Computed values

compound  space group  theory  volume [Å³/atom]  measured
TiO2  P3121, #152  r²SCAN  19.7  TiO2 (P42/mnm): volume 10.38 Å³/atom (diffraction)
SbBr3  C2/m, #12  PBE+D3(BJ)  33.9  SbBr3 (P212121): volume 34.39 Å³/atom (diffraction)
ordered MgSn0.25Ge0.25Si0.5O3  P1, #1  GGA-PBEsol  11.9  -
zinc-blende InSb  F-43m  GGA-PBE  36.5  volume 33.98 Å³/atom (diffraction)
1T-TiSe2  -  LDA  20.1  volume 21.60 Å³/atom (diffraction)
Ni  Fm-3m  PW91  10.9  volume 10.94 Å³/atom (293 K, diffraction)
Tl4SeS3  Fmm2  rev-vdW-DF2  27.4  -
InGaSe2  R3m  PET-MAD-S 1.6+D3(BJ) (machine-learned potential)  26.7  -
rock salt CsI  -  LDA  51.8  CsI (Pm-3m): volume 47.62 Å³/atom (diffraction)
full-Heusler AlNi2Mn  -  GGA-PBEsol  11.7  -
WSSe  R3m, #160  PBE+D3(BJ)  18.5  -
Ti2N2O  Cmc21, #36  SevenNet-0 (machine-learned potential)  16.5  -
ordered SnS0.5Se0.5  Pmn21, #31  GGA-PBEsol  24.8  -
AgSbSe2  P4/mmm  GGA-PBEsol  22.7  -
hexagonal MoP  -  GGA-PBEsol  14.2  volume 14.35 Å³/atom (diffraction)
fcc Au  -  EAM (force field)  17.0  volume 16.96 Å³/atom (diffraction)
Fe4Sb3AsS4  P1, #1  GGA-PBEsol  15.5  -
NbMoN2  P-6m2  r²SCAN  10.5  -
chalcostibite CuSbS2  -  PET-OMat-S (machine-learned potential)  21.2  volume 20.70 Å³/atom (diffraction)
Zr4C3N  Pm-3m, #221  PET-OMAD-S (machine-learned potential)  12.5  -
ReTe2  Pa-3  MACE-MPA-0 (machine-learned potential)  23.2  -
CsSbO3  Pm-3m, #221  LDA  13.6  -
SnTiBa2O6  Fm-3m, #225  r²SCAN  13.4  -
PdCo  P-6m2, #187  GGA-PBEsol  12.8  -
AlP  C2/m, #12  GGA-PBE  21.5  -
Ga3InAl2Sb6  C2, #5  GGA-PBEsol  23.5  -
zinc blende GaAs  -  PBE+D3  23.6  volume 22.59 Å³/atom (diffraction)
Cd2AsPSe6  R3, #146  optB88-vdW  25.5  -
rock salt LiI  -  GGA-PBEsol  25.8  volume 27.00 Å³/atom (diffraction)
MoTi3N2  Imm2, #44  PET-OMAD-S (machine-learned potential)  12.1  -
ordered NiGe0.5Si0.5  P21/m, #11  GGA-PBE  13.0  -
Pb2Si4C5Ge  Cm  PET-OMat-S (machine-learned potential)  14.4  -